Simulation summary

HfSnO4 (P-42_1m)
functional: SevenNet-0 (machine-learned potential)
formation energy per atom: -2.61 eV/atom

CdSn5O6 (Cmm2)
functional: rVV10
formation energy per atom: -1.35 eV/atom

Ga5InN6 (P3m1)
functional: DFT-PBEsol
remark: doubtful: it includes the strain energy of another functional's geometry
formation energy per atom: -0.60 eV/atom

ordered Ta0.5Nb0.5P (Imm2), ordering with Imm2 symmetry, 17% of pairs unlike
functional: DFT (LDA)
formation energy per atom: -1.08 eV/atom

In2Al2AsSb3 (Pmm2)
functional: DFT-r2SCAN
formation energy per atom: -0.28 eV/atom

MgSn2ZnO4 (Pmmm)
functional: DFT-r2SCAN
formation energy per atom: -1.30 eV/atom

Cd2Mg3S4Te (R3m)
functional: PW91
formation energy per atom: -1.07 eV/atom

ordered AlSe0.75S0.25 (P3m1)
functional: r²SCAN+D3(BJ)
remark: doubtful: it includes the strain energy of another functional's geometry
formation energy per atom: -0.87 eV/atom

RbCuO (I4/mmm), initial space group I4/mmm
functional: DFT-PBE
remark: doubtful: it includes the strain energy of another functional's geometry
formation energy per atom: -0.96 eV/atom

Pd2Au2In3Sn (Amm2)
functional: LAK
remark: doubtful: it includes the strain energy of another functional's geometry
formation energy per atom: -0.19 eV/atom

WHfSTe3 (P-3m1)
functional: rev-vdW-DF2
formation energy per atom: -0.57 eV/atom

Ta4Nb3C7 (R-3m)
functional: PET-MAD-S 1.6 (machine-learned potential)
formation energy per atom: -0.72 eV/atom

In2Sb2SeSTe4 (Imm2)
functional: DFT-PBE
remark: doubtful: it includes the strain energy of another functional's geometry
formation energy per atom: -0.11 eV/atom

MnAs (manganese arsenide) (F-43m)
functional: PET-OMat-S (machine-learned potential)
formation energy per atom: 0.15 eV/atom
experimental value: MnAs (P63/mmc): formation enthalpy = -56.91 kJ/mol, or -0.2949 eV/atom (powder)

BiCu2InO4 (P2/m)
functional: MACE-MPA-0 (machine-learned potential)
formation energy per atom: -1.12 eV/atom

ordered WSe0.5Te1.5 (P-3m1)
functional: rev-vdW-DF2
formation energy per atom: -0.15 eV/atom

Zr3Al (Pm-3m)
functional: PET-OMat-S (machine-learned potential)
formation energy per atom: -0.30 eV/atom

TiMo2NiGe8 (Pm)
functional: SevenNet-l3i5 (machine-learned potential)
formation energy per atom: -0.18 eV/atom

La2Au4AgSn (R-3m)
functional: LAK
remark: doubtful: it includes the strain energy of another functional's geometry
formation energy per atom: -0.69 eV/atom

NbWSSe3 (P3m1)
functional: DFT-PBE
remark: doubtful: it includes the strain energy of another functional's geometry
formation energy per atom: -0.74 eV/atom

Ti2HgN2 (P4mm)
functional: DFT-PBE
formation energy per atom: -0.85 eV/atom

Fe6PdSn4 (R-3m)
functional: DFT-PBEsol
formation energy per atom: 0.02 eV/atom

RuCo2NiSi8 (R3m)
functional: SevenNet-0 (machine-learned potential)
formation energy per atom: -0.44 eV/atom

HfSe2 (hafnium diselenide) (P6_3/mmc)
functional: PBE+D3(BJ)
formation energy per atom: -1.16 eV/atom